In3AlP3Sb (R3m), neutral Al vacancy, 32-atom cell / DFT-r2SCAN / mean radial displacement of the defect's first coordination shell (positive outward) 0.087 angstrom / max. displacement of host atoms 0.376 angstrom
CuAu-ordered Ga2PAs (P-4m2) / DFT-PBE / Hill shear modulus 45.74 GPa / Young's modulus E in the Hill approximation 112.2 GPa / elastic modulus C11 137.3 GPa / elastic modulus C12 21.61 GPa / elastic modulus C13 46.73 GPa / elastic modulus C33 112.1 GPa
ZrGeTe4(110) surface (Cmc2_1, #36), 3.8 Å slab / DFT-PBE / calculated E_gap 1.20 eV [experiment: ZrGeTe4 (Cmc21): optical gap 0.5 eV (roughly, an indirect gap, at room temperature, from a Tauc plot, on bulk flakes)]
MnPdNi6 (P4/mmm), Zn substituting for Ni (next to 4 Mn and 8 Ni), 16.7% Zn / SCAN / DOS within ~0.4 eV of EF 0.834 states/eV per atom / spin polarization around the Fermi energy -48.05 % / cell spin magnetic moment 7.028 μB / maximum atom-resolved spin moment 3.606 μB
Al2In2Se3Te3 (Pm, #6) / PBE+D4 (remark: doubtful: it includes the strain energy of another functional's geometry) / formation energy -0.51 eV per atom
Al4PAs3 (Pmm2, #25) / PET-OMAD-S (machine-learned potential) / formation energy -0.46 eV per atom
Bi3SbSe3Te3 (Pm), sheet, 1 layer / DFT (LDA) (remark: doubtful: it includes the strain energy of another functional's geometry) / formation energy -0.20 eV per atom
Ba2TaSnO6 (P4/mmm), Nb substituting for Ta, 1 in 4 / DFT-PBE / lattice constant a 4.191 angstrom / c lattice constant 8.525 angstrom / mean dopant–neighbour distance over the 6 closest atoms 2.076 angstrom / relative change in volume per atom -0.268 %
Cu2SnS3 (Cc), (010) surface, 5.7 Å film / SCAN / E_vac − E_CBM 4.99 eV
AlGaO3 (R3c), (11-20) surface, 7.3 Å film / HSE06@PBE / IP 8.34 eV
In3Sc3Y2N8 (Cmm2, #35) / DFT-PBE / lattice constant a 6.690 angstrom / unit-cell parameter b 9.285 angstrom / c lattice constant 6.667 angstrom / mass density 6.168 g cm⁻³ / mean nearest-neighbour distance 2.280 angstrom / mean interatomic distance between scandium and its 6 nearest neighbouring atoms 2.298 angstrom
HfS2 (P6_3mc, #186) / DFT-HSE06 / calculated E_gap 1.74 eV [experiment: HfS2 (phase not stated): band gap 1.96 eV (single crystal, 298 K, indirect, E perpendicular to c, optical transmission)]
NbZr3B8 (P6/mmm, #191) / PET-MAD-S 1.6 (machine-learned potential) / ΘD (elastic) 834.9 K
NiCe2Si3 (P-6m2, #187) / DFT-PBEsol / lattice constant a 4.032 angstrom / c lattice constant 7.880 angstrom / mass density 6.335 g cm⁻³ / mean nearest-neighbour distance 2.554 angstrom / shortest interatomic distance 2.328 angstrom
AlGa2AsSb2(100) surface (I-4m2, #119), 8.0 Å slab / DFT-PBEsol / electron work function 4.48 eV
TaGaCaSrO6 (I-4, #82) / DFT-PBEsol / mass density 6.639 g cm⁻³ / mean nearest-neighbour distance 2.083 angstrom / lattice constant a 5.478 angstrom / c lattice constant 7.908 angstrom / mean interatomic distance between strontium and its 12 nearest neighbouring atoms 2.772 angstrom / mean interatomic distance between calcium and its 12 nearest neighbouring atoms 2.765 angstrom
monoclinic GaInO3 (C2/m, #12) / DFT-PBEsol / lattice constant a 13.00 angstrom / unit-cell parameter b 3.230 angstrom / c lattice constant 6.015 angstrom / mass density 6.248 g cm⁻³ / mean nearest-neighbour distance 1.902 angstrom / ∠(a, c) of the conventional cell 101.8 degrees
HfZrTiN3 (P3m1), neutral Ti vacancy, 24-atom cell, from the pure elements / DFT-PBE (remark: doubtful: it includes the strain energy of another functional's geometry) / defect formation enthalpy ΔHf 3.02 eV
GaInC3N6 (R3c, #161) / PBE+D4 / effective mass of electrons 0.93 m_0
Sc3GaSeTe5 (Pm, #6) / DFT-r2SCAN (remark: doubtful: it includes the strain energy of another functional's geometry) / formation energy -1.19 eV per atom
Pb2SSe (P4mm, #99), Ag atom occupying a Pb lattice site (next to 2 S and 4 Se), 1 out of 16 / DFT-r2SCAN / calculated largest Eg near the Fermi energy 0.431 eV / calculated electronic gap between occupied and empty levels 0.000 eV [experiment: undoped PbS0.5Se0.5 (alloy, Fm-3m): band gap 0.33 eV (300 K)]
MoW3N4 (Cm, #8), neutral vacant W site (site 3 of 3), periodic cell with 24 atoms / DFT-PBE / DOS within ~0.4 eV of EF 0.418 states/eV per atom
VTi2C2N(110) surface (I4mm, #107), 8.4 Å slab / revPBE / electron work function 3.37 eV
Mg4GeSiO8 (P3m1, #156), neutral Ge interstitial, 28-atom host supercell, chemical potentials taken from the elemental phases / DFT-PBEsol / defect formation enthalpy ΔHf 4.38 eV